{"compound": "In3O7V", "space_group": "R3m, no. 160", "system": "biaxial ε_∥ = -2%, (0001) plane", "method": "HSE", "strain along the (0001) plane normal [%]": 2.162}
{"compound": "Be3MgSe4", "space_group": "P-43m, no. 215", "system": "+3% equibiaxial strain in (001), other strain components zero", "method": "GGA-PBEsol", "conduction-band effective mass [m0]": 0.44}
{"compound": "NiPtTi2", "space_group": "P21/m, no. 11", "method": "GGA-PBEsol", "volume [A^3/atom]": 14}
{"compound": "L10 NiFe", "space_group": "P4/mmm", "system": "+2.25% shear strain between [001] and [100]", "experiment": "unstrained Fe0.5Ni0.5 (alloy, Fm-3m): saturation moment per atom 1.65 μB (magnetisation)", "method": "DFT-LDA", "net magnetization [μ_B/atom]": 1.5}
{"compound": "In3Al2P3Sb2", "space_group": "Imm2", "system": "-1% uniaxial strain along [100]", "method": "GGA-PBEsol", "computed smallest valence-to-conduction band gap at the same k-point [eV]": 0.445}
{"compound": "Al5GaInP7", "space_group": "R3m, no. 160", "system": "biaxial ε_∥ = -1%, (0001) plane", "method": "r2SCAN+rVV10", "computed band-gap energy [eV]": 1.3}
{"compound": "NiPdZr4", "space_group": "I422, no. 97", "method": "GGA-PBEsol", "volume [A^3/atom]": 19}
{"compound": "Ruddlesden-Popper strontium orthostannate", "space_group": "I4/mmm, no. 139", "system": "under an applied pressure of 3 GPa", "method": "vdW-DF-cx", "directionally averaged hole effective mass (harmonic mean) [m0]": 1.361}
{"compound": "Ag3BiKRb2Sb", "space_group": "R3m, no. 160", "method": "HSE", "computed smallest valence-to-conduction band gap at the same k-point [eV]": 1.840, "directionally averaged hole effective mass (harmonic mean) [m0]": 0.715}
{"compound": "SbSc3Se2Te4", "space_group": "Pm, no. 6", "method": "DFT-LDA", "conduction-band effective mass [m0]": 0.66}
{"compound": "BrI6K", "space_group": "R-3m, no. 166", "method": "r²SCAN", "remark": "doubtful: it relaxed to a cell whose proportions differ from the given one's by over 8%", "volume [A^3/atom]": 50}
{"compound": "FSe2", "space_group": "C2/m, no. 12", "method": "HSE06+D3(BJ)", "computed band-gap energy [eV]": 0.8}
{"compound": "Co2Ir", "space_group": "P-3m1, no. 164", "system": "biaxial ε_∥ = +0.8%, (0001) plane", "method": "DFT-LDA", "density of states within about 0.4 eV of the Fermi energy [states/eV per atom]": 1.334, "maximum local spin moment [μ_B]": 1.483}
{"compound": "cadmium selenide", "space_group": "R-3m, no. 166", "experiment": "CdSe (P63mc): shear modulus 15.3 GPa, Young's modulus 50 GPa", "method": "rev-vdW-DF2", "Hill-averaged shear modulus G_H [GPa]": 12.36, "aggregate Young's modulus Y (VRH) [GPa]": 31.99, "elastic stiffness constant C11 [GPa]": 65.94, "elastic stiffness constant C12 [GPa]": 31.51, "elastic stiffness constant C13 [GPa]": 11.21}
{"compound": "Mg2Zn4Se5Te", "space_group": "Cm", "system": "+1% biaxial strain in the (100) plane", "method": "GGA-PBEsol", "directionally averaged hole effective mass (harmonic mean) [m0]": 0.314, "energy relative to the unstrained structure [meV atom⁻¹]": 1.467, "avg. in-plane stress (+ = tension) [GPa]": 1.004}
{"compound": "TaMoS2Se2", "system": "sheet", "method": "MS2", "computed band-gap energy [eV]": 0.0}